| Crystal | Space group | Case | Functional | Atomic volume [Å³/atom] | experiment |
|---|---|---|---|---|---|
| Mn2CuAuIn8 | P422 | - | MACE-MPA-0 (machine-learned potential) | 21 | - |
| CrTaO4 | I41md | +0.8% biaxial strain in the (110) plane | PBEsol | 11 | - |
| Ga4AlAs5 | Cm | +1% uniaxial strain along [010] | PET-MAD-S 1.6+D3(BJ) (machine-learned potential) | 23 | - |
| CuInSn₂P₄ | I4̄ | +1.2% uniaxial strain along [001] | PET-MAD-S 1.6 (machine-learned potential) | 24 | - |
| L12 TiZn3 | Pm-3m | - | optB88-vdW | 15 | volume = 15.20 Å³/atom (diffraction) |
| ordered Cd₀.₄Zn₀.₆S₀.₆Se₀.₄ | R3m | -3% uniaxial strain along [0001] | MACE-MPA-0+D3(BJ) (machine-learned potential) | 23 | - |
| rock-salt NbC | Fm-3m | - | SCAN | 11 | volume = 11.16 Å³/atom (diffraction) |
| ScIn₂AlO₆ | Cm | +1% biaxial strain in the (010) plane | LDA | 12 | - |
| ordered AlP₀.₅Sb₀.₅ | R3m | - | PET-OMAD-S (machine-learned potential) | 24 | - |
| Hf3Nb3CN5 | P3m1 | - | PBE | 11 | - |
| Ge2CO6 | C222 | at 7.5 GPa | PBE | 13 | - |
| ordered Mg₀.₂₅Zn₀.₂₅Cd₀.₅O | Cmc2₁ | - | CHGNet 0.3.0 (machine-learned potential) | 15 | - |
| Ni2GeSi | P21/c | - | WC | 13 | - |
| Zn4GeSi3N8 | P-4 | - | LDA | 10 | - |
| zinc-blende InAs | F4̄3m | +0.75% biaxial strain in the (110) plane | PBEsol+D3(BJ)-ATM | 28 | unstrained InAs (F-43m): volume = 27.79 Å³/atom (diffraction) |
| YVO₃ | P6₃/mmc | - | PBE | 13 | YVO3 (Pnma): volume = 11.14 Å³/atom (diffraction) |
| InTe | P6₃/mmc | -3.6% biaxial strain in the (0001) plane | r²SCAN+D3(BJ) | 34 | unstrained InTe (Fm-3m): volume = 29.22 Å³/atom (diffraction) |
| Ce₃ZrO₈ | C2/c | +3.6% biaxial strain in the (010) plane | PET-OMat-S (machine-learned potential) | 14 | - |
| SrNbO₂Se | P4/mmm | - | MACE-MPA-0 (machine-learned potential) | 18 | - |
| Sc₂InB₂N₅ | Immm | at 6 GPa | PET-MAD-S 1.6 (machine-learned potential) | 10 | - |
| CdHgZn2S4 | Cm | -1.2% biaxial strain in the (010) plane | Stillinger-Weber (force field) | 22 | - |
| K₂Sb₂Ni₂O₇ | P3̄m1 | - | PBE+U | 19 | - |
| Ru₃NiGeSi₃ | Pm | - | SevenNet-l3i5 (machine-learned potential) | 14 | - |
| InGa₂P₂As | P3m1 | - | r2SCAN | 23 | - |
| SiO2 | Fd-3m | - | PET-OMAD-S+D3(BJ) (machine-learned potential) | 17 | volume = 15.04 Å³/atom (diffraction) |
| cubic Rb₂SnBr₆ | - | +0.5% biaxial strain in the (110) plane | PBE | 37 | - |
| TiZrS2Se2 | P3m1 | - | PBE+D3(BJ) | 21 | - |
| Pb2Si4CGe5 | P3m1 | at 4.5 GPa | r²SCAN+rVV10 | 20 | - |
| moissanite-6H (SiC) | - | started as P63mc | PBE | 10 | volume = 10.36 Å³/atom (6-layer polytype, diffraction) |
| Ag₃Sb | Pmmn | +1% biaxial strain in the (010) plane | PET-MAD-S 1.6 (machine-learned potential) | 19 | unstrained Ag3Sb (Pmmn): volume = 19.03 Å³/atom (diffraction) |
| K₂Na₂OI₂ | I4/mmm | +2.4% biaxial strain in the (001) plane | PET-OMAD-S+D3(BJ) (machine-learned potential) | 29 | - |
| RhAl₃ | Pm3̄m | -1% uniaxial strain along [111] | revTPSS | 14 | - |